First-principles data

r²SCAN+rVV10 gives a (103)-oriented surface of SnLaO [P4/nmm, tetragonal] a surface energy of 1.0 J/m2.
Meep, on r²SCAN with the gap of VASP's r²SCAN predicts that OsPr6O12 [R-3, rhombohedral] (gap: own, wavelength: 193, period: 100, width: 30, height: 150) has a wire-grid extinction ratio at 193 nm of 29.4 dB and a wire-grid transmittance at 193 nm of 25 %.
r²SCAN+rVV10 predicts that MgGe2Sb2 [Cmcm, orthorhombic] has a volume of 25 Å³/atom.
r²SCAN, from the Fermi surface predicts that AlPdY [Pnma, orthorhombic] has a mean plasma frequency of 3.48 eV.
HSE06 gives ZrBaO3 [Imma, orthorhombic] a calculated band gap of 4.7 eV. Experiment gives ZrBaO3 (perovskite, Pm-3m) a band gap of 5.0 eV (powder, optical spectroscopy).
r²SCAN+rVV10 predicts that AlScO3 perovskite has a net moment of 0.0 μB/atom.
G₀W₀@HSE06 (with r²SCAN's spin-orbit coupling added) gives orthorhombic CaHfO3 [Pnma] (start: HSE06) a least direct gap by G0W0 from HSE06 with spin-orbit coupling of 7.23 eV and an excess of the least direct gap over the band gap by G0W0 from HSE06 with spin-orbit coupling of 0.00 eV.
an optimally tuned hybrid with spin-orbit coupling gives SnTi9O20 [C2/m, monoclinic] a calculated band gap of 3.6 eV.
LDA gives Sb2Te3 [R-3m] a volume of 31 Å³/atom. In the lab, it shows a volume of 31.97 Å³/atom (302 K, diffraction).
HSE06 with spin-orbit coupling where it matters, at 300 K predicts that ZnSb2F8 [P2_1/c, monoclinic] (carriers: electrons) has a density-of-states mass of the electrons in HSE06 of 1.59 mₑ.
r²SCAN+DMFT at 600 K with a fixed double counting, paramagnetic, with an assumed rate for phonons gives Fe4Er2CaGe4 [Immm, orthorhombic] a resistivity at 600 K by DMFT of 210 μΩ cm.
r²SCAN predicts that wadeite-type ZrRb2Si3O9 (temperature: 300) has a lattice thermal conductivity in its best direction at 300 K by the Boltzmann equation in r2SCAN of 1.98 W/(m K), a mean lattice thermal conductivity with one isotope of each element at 300 K by the Boltzmann equation in r2SCAN of 1.74 W/(m K), a share of the heat-carrying phonons' scattering that is by four-phonon collisions at 300 K by the Boltzmann equation in r2SCAN of 18.9 %, a free path beyond which half of the heat is carried at 300 K by the Boltzmann equation in r2SCAN of 12.9 nm, a lattice thermal conductivity along a at 300 K by the Boltzmann equation in r2SCAN of 1.60 W/(m K) and a lattice thermal conductivity along b at 300 K by the Boltzmann equation in r2SCAN of 1.60 W/(m K).
HSE06 gives CsHgBr3 [P3121] a calculated least direct gap of 2.43 eV and a calculated band gap with spin-orbit coupling of 2.08 eV. In the lab, CsHgBr3 (trigonal noncentrosymmetric, P32) shows a band gap of 3.0 eV (powder, UV-vis diffuse reflectance).
HSE06, with r²SCAN's spin-orbit correction gives SrGe(BO3)2 [R-3] a calculated band gap in the photodiode of 6.50 eV.
r²SCAN gives Zr2BN [Cmcm, orthorhombic] a bulk modulus of 210 GPa.
GGA-PBEsol gives NbTi2Sb [P4/mmm, tetragonal] a phonon-limited resistivity at 300 K along the best direction of 20.68 μΩ cm, a ratio of the highest to the lowest resistivity by direction of 1.39, a phonon-limited resistivity at 77 K by Ziman's formula of 2.95 μΩ cm, a rise of the phonon-limited resistivity with temperature at 300 K of 0.380 % per K, a Drude lifetime of the electrons at 300 K of 12.6 fs and a plasma energy in PBEsol of 3.90 eV.
r²SCAN+rVV10 gives a (110)-oriented surface of ordered GaSb0.75As0.25 [P-43m, cubic] a surface energy of 0.7 J/m2.
r²SCAN predicts that ordered Cu2Se2.5S0.5 [Pmmn, orthorhombic] has a plasma energy in r2SCAN of 3.08 eV, a resistivity at 300 K of a square wire 8 nm wide in r2SCAN of 79.8 μΩ cm, a phonon-limited resistivity at 77 K by Ziman's formula in r2SCAN of 17.39 μΩ cm, a Drude lifetime of the electrons at 300 K of 5.96 fs, a rise of the phonon-limited resistivity with temperature at 300 K in r2SCAN of 0.348 % per K and a ratio of the highest to the lowest resistivity by direction in r2SCAN of 1.54.
GGA-PBEsol predicts that HfY2N2 [R-3m, rhombohedral] has a density of 7.86 g/cm³, an energy above competing phases of 71 meV/atom and a states at Fermi level of 0.29 per eV per atom.
r²SCAN gives HgRh2Th2 [P4/mbm, tetragonal] a ratio of the second-greatest to the greatest of the three principal plasma energies of 0.88, a share of sunlight that a flat surface absorbs of 39 %, a transmittance of daylight through a film 10 nm thick of 22 %, a plasmonic quality −ε1/ε2 at 633 nm of 0.21, a reflectance at 633 nm of 62 % and a contrast of the reflectance between polarisations at 633 nm of 2 points.
r²SCAN+rVV10 gives Nb6RbSe8 [P-3, trigonal] a bulk modulus of 90 GPa.
r²SCAN gives Al8Fe4Er [I4/mmm, tetragonal] a bulk modulus of 121 GPa.
r²SCAN, for the best-conducting or the mean polarisation predicts that PtLaGeSi [Cmcm, orthorhombic] (remark: above a zero of ε1 at 1.50 eV that is too damped to count) has an energy of the lowest plasmon for the best-conducting or the mean polarisation of 15.53 eV.
r²SCAN predicts that Ta2ZnPb3O9 [Cm, monoclinic] has a density of 9.59 g/cm³, an energy above competing phases of 38 meV/atom and a cohesive energy of 5.61 eV/atom.
TASK gives TaCuRb2Te4 [Fddd, orthorhombic] a calculated excess of the least direct gap over the band gap in TASK of 0.25 eV.
PBEsol, with the gap widened to HSE06's gives CdBaOTe [P6_3mc, hexagonal] an electronic permittivity with the gap widened to HSE06's of 5.6 and a static permittivity with the gap widened to HSE06's of 13.1.
r²SCAN gives Fe14CrSi [Cmmm, orthorhombic] a density of 7.63 g/cm³, an energy above competing phases of 38 meV/atom, a cohesive energy of 4.62 eV/atom and a states at Fermi level of 0.58 per eV per atom.
r²SCAN predicts that A15 PtMo3 has a bulk modulus of 282 GPa.
r²SCAN gives Cu2Fe3S10 [P1] a volume of 14 Å³/atom.
r²SCAN predicts that a (11-20)-oriented surface of AlCdSbS [R3m, rhombohedral] has an ionization energy of 5.3 eV.
r²SCAN gives HoLiSe2 [R-3m, rhombohedral] a density of 5.99 g/cm³ and an energy above competing phases of -55 meV/atom.
r²SCAN predicts that La2Te [R-3m, rhombohedral] has a shear modulus of 13 GPa and a Young's modulus of 35 GPa.